PET-MAD-S 1.6 (machine-learned potential) gives trigonal Be$_{3}$Zn$_{3}$S$_{5}$Se (space group P3m1) ((0001)-plane biaxial strain: -2%) an atomic volume of 16.9 Å3/atom.
TM predicts that orthorhombic hafnium tin selenide (HfSnSe$_{4}$) (space group Cmmm) has an atomic volume of 26.2 Å3/atom.
HSE06 gives tetragonal rubidium cesium iridium chloride (Rb$_{2}$CsIrCl$_{6}$) (space group I4/m) an atomic volume of 33.0 Å3/atom.
PBEsol predicts that YSc2Al2N5 (space group Cm) has an atomic volume of 10.8 Å3/atom.
PBEsol gives BaTe2Y (space group R-3m) an atomic volume of 33.6 Å3/atom.
HSEsol predicts that orthorhombic intermetallic NbVFe (space group Imma) has an atomic volume of 13.2 Å3/atom.
PBEsol+D3 predicts that zinc-blende cadmium monoxide has an atomic volume of 16.0 Å3/atom. Experimentally, CdO (Fm-3m) has a volume of 12.95 Å³/atom (diffraction).
PBEsol predicts that orthorhombic indium gold antimonide (InAuSb$_{2}$) (space group Cmmm) has an atomic volume of 25.5 Å3/atom.
GFN1-xTB (tight binding) predicts that laitakarite (Bi$_{4}$Se$_{3}$) (space group R$\bar{3}$m) has an atomic volume of 27.5 Å3/atom. As measured, it has a volume of 30.08 Å³/atom (diffraction).
HSE06 predicts that tetragonal silver iron antimonide (AgFeSb) (space group P4/nmm) has an atomic volume of 19.2 Å3/atom.
MACE-MPA-0 (machine-learned potential) predicts that GdCuOSe (space group P4/nmm) (+0.75% uniaxial strain along [100]) has an atomic volume of 17.2 Å3/atom.
PET-OMat-S (machine-learned potential) predicts that orthorhombic lithium cobalt nickel germanide (Li$_{3}$CoNi$_{5}$Ge$_{3}$) (space group Imm2) has an atomic volume of 11.3 Å3/atom.
r²SCAN predicts that rhombohedral magnesium scandium zirconium oxide (MgSc$_{2}$ZrO$_{6}$) (space group R3) has an atomic volume of 11.7 Å3/atom.
r²SCAN gives tetragonal intermetallic Hf$_{3}$RuCd$_{2}$ (space group P4/mmm) an atomic volume of 19.6 Å3/atom.
rVV10 predicts that SnSi7 (space group P-4m2) (+0.5% biaxial strain in the (001) plane) has an atomic volume of 22.5 Å3/atom.
PBEsol gives rhombohedral sodium telluride (NaTe) (space group R3m) an atomic volume of 31.4 Å3/atom.
HSE06 gives BaCu4As2 (space group Cmmm) (+2.4% biaxial strain in the (100) plane) an atomic volume of 19.6 Å3/atom. Experiment gives unstrained BaCu4As2 (R-3m) a volume of 18.09 Å³/atom (diffraction).
LAK gives cubic intermetallic Ti$_{2}$MoRu (space group Fm$\bar{3}$m) an atomic volume of 15.7 Å3/atom.
LDA gives monoclinic cadmium hafnium oxide (Cd$_{2}$HfO$_{4}$) (space group C2/m) ((001)-plane biaxial strain: +1.5%) an atomic volume of 13.2 Å3/atom.
SOGGA gives tetragonal potassium lithium zinc sulfide (KLiZnS$_{2}$) (space group I$\bar{4}$m2) an atomic volume of 19.7 Å3/atom.
PET-MAD-S 1.6 (machine-learned potential) predicts that monoclinic intermetallic TaGa (space group P2$_{1}$/m) has an atomic volume of 16.3 Å3/atom.
PBEsol predicts that hexagonal indium gallium phosphide (InGa$_{2}$P$_{3}$) (space group P6$_{3}$mc) has an atomic volume of 21.8 Å3/atom.
AM05 predicts that CaRhNiSi2 (space group I-4m2) has an atomic volume of 15.5 Å3/atom.
PET-OMat-S (machine-learned potential) predicts that NiCu2Sn4 (space group C2/m) (+1% uniaxial strain along [001]) has an atomic volume of 19.5 Å3/atom.
LDA predicts that C2HgN2 (space group I-42d) (at 2 GPa) has an atomic volume of 16.9 Å3/atom. Measurements on C2HgN2 (I-42d) at ambient pressure find a volume of 20.64 Å³/atom (diffraction).
PBEsol gives In2Se (space group C2/m) an atomic volume of 26.4 Å3/atom.
vdW-DF-cx predicts that hexagonal boron bromide (space group P6$_{3}$/m) (3 GPa) has an atomic volume of 23.5 Å3/atom. Experimentally, BBr3 (P63/m) at ambient pressure has a volume of 30.65 Å³/atom (diffraction).
optPBE-vdW gives hexagonal barium gallium silicide (Ba$_{2}$Ga$_{3}$Si) (space group P$\bar{6}$m2) an atomic volume of 28.4 Å3/atom.
MACE-MPA-0 (machine-learned potential) predicts that LiLuPtSn (space group F-43m) has an atomic volume of 18.2 Å3/atom.
MS-B86bl predicts that Sc3SiN (space group P4/mbm) has an atomic volume of 16.7 Å3/atom.
LDA predicts that cubic intermetallic Ca$_{2}$Ir (space group Fm$\bar{3}$m) has an atomic volume of 24.9 Å3/atom.
r²SCAN predicts that LT-TiPtGe ((110)-plane biaxial strain: +1.5%) has an atomic volume of 17.8 Å3/atom.